Calculated properties

At the GGA-PBEsol level, Ba₂CaWO₆ (C2/m) (uniaxial [001] strain of +2%) shows a volume of 14.7 A^3/atom. In the lab, unstrained Ba2CaWO6 (I4/m) shows a volume of 14.81 Å³/atom (diffraction).
At the r²SCAN level, Hf₃NbC₂N₂ (P4mm) shows a volume of 11.8 A^3/atom.
At the HSE06+D3(BJ) level, ordered GaSe₀.₂₅S₀.₇₅ (Cm) shows a volume of 21.6 A^3/atom.
According to CHGNet 0.3.0 (machine-learned potential), ErAuCu4 (F-43m) (-2.4% biaxial strain in the (001) plane) has a volume of 14.7 A^3/atom.
According to LDA, TiTe₂ (Fdd2) has a volume of 27.1 A^3/atom. When TiTe2 (P-3m1) is measured, the volume is 26.76 Å³/atom (diffraction).
According to MACE-MPA-0+D3(BJ) (machine-learned potential), NaAgAl₂S₄ (I4̄) has a volume of 21.5 A^3/atom.
At the r²SCAN level, Au₂B (P6₃/mmc) shows a volume of 14.5 A^3/atom.
At the HSE06+D3(BJ) level, Hf₂TiTe₆ (P3̄m1) (-2% (0001) biaxial strain) shows a volume of 25.9 A^3/atom.
According to r²SCAN, CrMn2Ga (Fm-3m) (remark: doubtful: the run may have ended in a false, metastable or unconverged electronic or spin state) has a volume of 15.4 A^3/atom.
According to GGA-PBEsol, Sn₅Si₇ (Cm) (under an applied pressure of 1.5 GPa) has a volume of 26.4 A^3/atom.
At the GGA-PBEsol level, Mg₃GeS₄ (I4̄2m) shows a volume of 23.7 A^3/atom.
According to PET-OMAD-S (machine-learned potential), MgPtIn (F4̄3m) has a volume of 20.9 A^3/atom.
At the GGA-PBEsol level, KAcPb₂Se₄ (I4/mmm) shows a volume of 30.1 A^3/atom.
According to SevenNet-l3i5 (machine-learned potential), PdInO₂ (P6₃/mmc) has a volume of 14.7 A^3/atom.
According to GGA-PBEsol, AlW₄ (I4/m) has a volume of 15.5 A^3/atom.
At the r²SCAN+D3(BJ) level, pyrophyllite dehydroxylate (Al₂Si₄O₁₁) (uniaxial [010] strain of -1.5%) shows a volume of 12.7 A^3/atom. In the lab, unstrained Al2Si4O11 (P-1) shows a volume of 13.02 Å³/atom (diffraction).
At the SCAN+rVV10 level, Ga₂SnI₆ (R3) shows a volume of 40.0 A^3/atom.
According to r²SCAN+rVV10, CoAsO₄ (C2/m) (-2.4% (100) biaxial strain) has a volume of 9.9 A^3/atom.
At the HSE level, Hf2SnC (R3m) shows a volume of 17.4 A^3/atom.
According to GGA-PBEsol, ordered Mg₀.₆Hg₀.₄Se (R3m) has a volume of 27.2 A^3/atom.
According to r²SCAN+rVV10, HfTe₂ (R3̄m) has a volume of 31.7 A^3/atom.
At the r²SCAN level, TiHfCN (P4mm) shows a volume of 11.1 A^3/atom.
According to GGA-PBEsol, ordered PbGe₀.₂₅Sn₀.₇₅ (Cm) has a volume of 36.4 A^3/atom.
According to HSE, CaPdAlSi2 (I-4m2) (+3.6% biaxial strain in the (100) plane) has a volume of 18.4 A^3/atom.
At the r²SCAN level, BeCdO₂ (P4̄m2) shows a volume of 10.7 A^3/atom.
At the rVV10 level, In2GeSb2Te7 (P-3m1) shows a volume of 32.5 A^3/atom.
According to GGA-PBEsol, Hf₂SnGeO₈ (Cmmm) has a volume of 11.6 A^3/atom.
According to GGA-PBEsol, CaMgPtGe₂ (I4̄m2) has a volume of 19.0 A^3/atom.
At the AM05 level, B8 BaO (-1% (101̄0) biaxial strain) shows a volume of 20.0 A^3/atom.
At the BEEF-vdW level, MgMoN₂ (P6₃/mmc) (uniaxial [0001] strain of +1%) shows a volume of 9.9 A^3/atom. Experimentally, unstrained MgMoN2 (P63/mmc) has a volume of 9.68 Å³/atom (298 K, diffraction).
At the r²SCAN level, MgCdSnS₃ (P3m1) (+1% (112̄0) biaxial strain) shows a volume of 21.2 A^3/atom.
At the SOGGA level, HfPt₂In (P4/mmm) shows a volume of 17.7 A^3/atom.